compound & space group & case & functional & remark & result & lab value \\
\hline
aluminium nitride & F-43m & +4.5% strain along the [001] axis, no transverse cell relaxation & HSE06 & - & calculated direct band gap 5.075 eV & AlN (F-43m): smallest direct gap = 5.93 eV (film, spectroscopic ellipsometry) \\
CsRbK2I4 & P2/m & - & HSE06 & - & calculated direct band gap 4.796 eV; directional harmonic mean hole mass ⟨1/m$_{h}$*⟩⁻¹ 1.198 mₑ; G$_{H}$ 5.18 GPa; VRH Young's modulus 13.27 GPa; Poisson's ratio (Hill) 0.281; polycrystalline longitudinal sound velocity 2.267 km/s & - \\
Sn3Mg3Se5Te & P3m1 & - & HSE06 & - & calculated direct band gap 1.672 eV; directional harmonic mean hole mass ⟨1/m$_{h}$*⟩⁻¹ 1.360 mₑ & - \\
Pb4SnTe5 & C2/m & - & HSE06 & - & calculated direct band gap 0.927 eV & Pb0.8Sn0.2Te (alloy, Fm-3m): band gap = 0.21 eV (300 K, p-type, electrolyte contact, near-surface region, capacitance-voltage extrapolation) \\
SnPbSi$_{2}$O$_{8}$ & Cmm2 & - & RS-DDH & - & calculated direct band gap 3.137 eV & - \\
Sr$_{3}$GeN$_{3}$ & R-3 & fixed Ca$_{3}$GeN$_{3}$ cell & PBEsol & doubtful: the gap is so narrow that the bands may be crossed or inverted & calculated direct band gap 0.691 eV & - \\
Zn$_{2}$Al$_{2}$Se$_{5}$ & P-3m1 & - & rVV10 & - & calculated direct band gap 0.511 eV & - \\
Pb$_{2}$ZnSSe$_{2}$ & P-3m1 & - & HSE06 & - & calculated direct band gap 0.791 eV & - \\
Bi$_{4}$Se$_{3}$O$_{4}$ & Amm2 & (010) biaxial strain, ε = -1.2% & PBEsol & - & calculated direct band gap 1.040 eV & - \\
NaLiTeO$_{4}$ & I-4 & +2.4% strain along the [110] axis, no transverse cell relaxation & HSE06 & - & calculated direct band gap 4.985 eV; strain energy E$_{s}$ 1.326 meV/atom; uniaxial stress (+ tensile, − compressive) 1.063 GPa & - \\
Li$_{6}$NBr$_{3}$ & P-3m1 & fixed Li$_{6}$NCl$_{3}$ cell & DD-RSH-CAM & - & calculated direct band gap 4.603 eV & - \\
AcSBr & P4/nmm & - & r2SCAN & - & calculated direct band gap 3.897 eV & - \\
YAgS$_{2}$ & P-42$_{1}$m & fixed YAgSe$_{2}$ cell & PBEsol & - & calculated direct band gap 1.234 eV & - \\
Li$_{7}$O$_{2}$Cl$_{3}$ & I4/mmm & external pressure of 3 GPa & DD-RSH-CAM & - & calculated direct band gap 9.035 eV & - \\
B$_{2}$NP & P3m1 & (10-10) biaxial strain, ε = +1% & HSE06 & - & calculated direct band gap 1.739 eV; strain energy E$_{s}$ 3.268 meV/atom; half-trace of the in-plane stress tensor (compression negative) 6.021 GPa & - \\
ScAlN$_{2}$ & R-3m & external pressure of 10 GPa & mBJ & - & calculated direct band gap 3.422 eV & - \\
PdPbF$_{6}$ & R-3 & (0001) biaxial strain, ε = +2% & evGW0@r²SCAN & - & calculated direct band gap 5.405 eV & - \\
magnesium monoxide & P4$_{2}$/mnm & uniaxial strain ∥ [110]: -1.5% & LDA (VWN) & - & calculated direct band gap 3.440 eV & unstrained MgO (magnesia, Fm-3m): band gap = 7.8 eV \\
Na$_{3}$TeF & Pm-3m & - & AM05 & - & calculated direct band gap 2.389 eV & - \\
Cs3RbAu2P2 & Pm & - & PBEsol+U & - & calculated direct band gap 0.736 eV & - \\
Sn4STe3 & R-3m & on the lattice of Pb4STe3 & HSE06 & - & calculated direct band gap 0.373 eV & - \\
strontium hexafluorozirconate & Fm-3m & - & B3LYP & - & calculated direct band gap 9.531 eV & - \\
zinc metagermanate & Amm2 & - & AM05+U & - & calculated direct band gap 1.738 eV & - \\
InAlPAs & R3m & - & TPSSh & - & calculated direct band gap 1.956 eV & - \\
In$_{4}$SiGe$_{3}$P$_{4}$ & Cm & - & Hartree-Fock & - & calculated direct band gap 6.131 eV & - \\
rh-diindium trioxide & - & (11-20) biaxial strain, ε = -1.5% & HSE06 & - & calculated direct band gap 2.805 eV & unstrained In2O3 (Ia-3): optical gap = 3.7 eV \\
2H-MoTe2 & P63/mmc & -1% uniaxial strain along [0001] & HSE06 & - & calculated direct band gap 1.388 eV & MoTe2 (P63/mmc): smallest direct gap = 1.06 eV (roughly, as the A exciton's energy, at an unstated temperature, by spectroscopic ellipsometry, on exfoliated multilayer flakes) \\
MgZnGeO4 & Imma & - & DD-r²SCANH+SOC & - & calculated direct band gap 5.585 eV & - \\
Na2AgF3 & Immm & - & rMGGAC & - & calculated direct band gap 2.801 eV & - \\
AgBSe$_{2}$ & Cc & external pressure of 4 GPa & PBEsol & - & calculated direct band gap 1.080 eV & - \\
magnesium pyrovanadate & P-1 & - & HISS & - & calculated direct band gap 5.040 eV & - \\
zinc-blende boron nitride & - & +1% equibiaxial strain in (111), other strain components zero & HSE06 & - & calculated direct band gap 10.42 eV & BN (hexagonal (layered), P63/mmc): smallest direct gap = 6.42 eV (film, 300 K, photocurrent excitation spectroscopy) \\